Computed values

At the r2SCANh level, beta-PtO2 (space group Pnnm) shows a volume of 10.6 Å³ per atom.

At the r2SCAN+rVV10 level, NaLiZnS<sub>2</sub> (sodium lithium zinc sulfide) (space group #156) shows a lattice thermal conductivity along a at 300 K by the Boltzmann equation in r2SCAN of 4.46 W/(m K), a lattice thermal conductivity along b at 300 K by the Boltzmann equation in r2SCAN of 4.46 W/(m K), a lattice thermal conductivity along c at 300 K by the Boltzmann equation in r2SCAN of 2.13 W/(m K), a free path beyond which half of the heat is carried at 300 K by the Boltzmann equation in r2SCAN of 24.2 nm, a mean lattice thermal conductivity with one isotope of each element at 300 K by the Boltzmann equation in r2SCAN of 3.75 W/(m K) and a share of the heat-carrying phonons' scattering that is by four-phonon collisions at 300 K by the Boltzmann equation in r2SCAN of 8.5 %.

According to an independent-particle absorption spectrum (r2SCAN, shifted to HSE06's gap), Li<sub>2</sub>SnSe<sub>3</sub> (lithium tin selenide) (space group #9) has a long-wave birefringence by independent particles of 0.035, a spread of the onset of absorption between polarisations of 0.18 eV, a long-wave refractive index by independent particles of 2.32, an electronic permittivity by independent particles of 5.38 and a theoretical height of the onset of absorption above the band gap of 0.06 eV.

At the r2SCANh level, marcasite-type RuTe2 (space group Pnnm) (remark: without LO-TO splitting) shows a highest zone-center phonon of 244 cm⁻¹. Measurements on RuTe2 (Pa-3) find a highest zone-centre phonon of 247 cm⁻¹ (single crystal, 80 K, far-infrared reflectance peak).

At the r2SCAN meta-GGA level, Ti<sub>2</sub>As<sub>3</sub>Se (space group #99) shows a formation energy of -0.74 eV per atom.

According to r2SCAN meta-GGA, a (20-21) slab of Ta<sub>2</sub>Fe<sub>3</sub>Ga intermetallic (space group #194) has a surface energy of 2.68 J/m².

According to r2SCAN+rVV10, Ga<sub>2</sub>Ge<sub>2</sub>O<sub>7</sub> (space group #15) has a bulk modulus of 105 GPa.

According to AMSET without the carriers' screening of phonons (r2SCAN's bands fitted to HSE06's, with spin-orbit coupling), SrSn3Se4 (space group Pm) has a share of polar phonons in the pure crystal's scattering of holes at 600 K of 95 %, a ratio of the best axis's peak power factor with holes at 600 K by AMSET to the worst axis's at that doping of 14.4, a peak power factor with holes at 600 K by AMSET along the best axis of 8.8 μW/(cm K²), a conductivity with 10¹⁹ holes per cm³ at 600 K by AMSET of 51 S/cm and a mobility with 10¹⁹ holes per cm³ at 600 K by AMSET of 32 cm²/(V s).

According to r2SCAN meta-GGA, CdZn4O5 (space group Cmc21) has a largest longitudinal piezoelectric stress coefficient of 1.48 C/m², a largest longitudinal piezoelectric strain coefficient of 17.6 pC/N, a largest longitudinal piezoelectric voltage coefficient of 134.3 mV m/N, a largest piezoelectric shear coefficient of 23.0 pC/N, a hydrostatic piezoelectric coefficient of 1.4 pC/N and a largest coupling of a longitudinal thickness vibration of 11.1 %.

At the r2SCAN+D4 level, PtRhTe<sub>3</sub> (platinum rhodium telluride) (space group #166) shows a bulk modulus of 60 GPa.

According to r2SCAN meta-GGA, the (110) surface of BaLaMgRuO6 (space group Cm) (remark: may be polar) has a surface energy of 1.28 J/m².

At the r2SCAN+rVV10 level, Zn4BeS5 (space group I-4) shows a density of 3.93 g/cm³, an energy above competing phases of 8 meV/atom and a cohesive energy of 3.62 eV/atom.

At the GGA-PBEsol level, a (11-22) slab of NaCd<sub>2</sub> intermetallic (space group #191) shows a work function of 3.26 eV.

At the Boltzmann equation in r2SCAN+U level, NiAsO3 (space group P-31m) (temperature: 300) shows a mean width of the phonons, as a share of their frequency, at 300 K by the Boltzmann equation in r2SCAN+U of 1.36 % and a share of the lattice thermal conductivity that is tunnelling between modes at 300 K by the Boltzmann equation in r2SCAN+U of 1.25 %.

According to the bands' velocities (r2SCAN, with PBEsol's spin-orbit correction), ordered Hf<sub>0.75</sub>Zr<sub>0.25</sub>N (space group #166) (spin-orbit: if heavy) has a plasma energy in r2SCAN, with any correction for spin-orbit coupling of 7.89 eV.

At the r2SCAN meta-GGA level, Zn<sub>5</sub>In<sub>2</sub>S<sub>8</sub> (zinc indium sulfide) (space group #3) shows a magnetic moment of 0.00 μB per atom.

At the r2SCAN meta-GGA level, the (102) surface of GdAgTe2 (space group P-421m) shows a surface energy of 0.43 J/m².

According to r2SCAN meta-GGA, a (001) slab of BaGaAlO<sub>4</sub> (barium gallium aluminum oxide) (space group #5) has a surface energy of 1.07 J/m².

According to r2SCAN+U, Ba<sub>2</sub>Cu<sub>7</sub>As<sub>6</sub>O<sub>24</sub> (space group #2) has a highest vibration at Γ, without the longitudinal shift of 887 cm⁻¹, a share of the strongest infrared line in the strength of all of 10 %, a strength of the strongest infrared line of 2180 km/mol per formula unit, a strength per volume of all the infrared lines of 42.93 km/mol per Å³ and a frequency of the strongest infrared line of 768 cm⁻¹.

At the r2SCAN meta-GGA level, Pt2Se3 (space group C2/m) shows a density of 9.69 g/cm³, an energy above competing phases of 144 meV/atom, a cohesive energy of 4.08 eV/atom and a states at Fermi level of 0.24 per eV per atom.

According to r2SCAN+rVV10, NdLiOTe (space group #129) (remark: 4f moments left out) has a magnetic moment of 0.00 μB per atom.

According to HSE06+D3, La<sub>3</sub>Sc<sub>5</sub>O<sub>12</sub> (lanthanum scandium oxide) (space group #230) has a volume of 13.8 Å³ per atom.

According to r2SCAN+rVV10, Nd4ZnTe3 (space group Pm-3m) has a ratio of the second-greatest to the greatest of the three principal plasma energies of 1 and a share of sunlight that a flat surface absorbs of 54 %.

According to r2SCAN+U, Cu<sub>3</sub>MgV<sub>4</sub>O<sub>14</sub> (copper magnesium vanadium oxide) (space group #1) (remark: the magnetic order is undecided) has a largest atomic moment of 0.73 μB, a magnetisation of 0.04 T and a lead of parallel spins over the best other order of -5 meV per magnetic atom.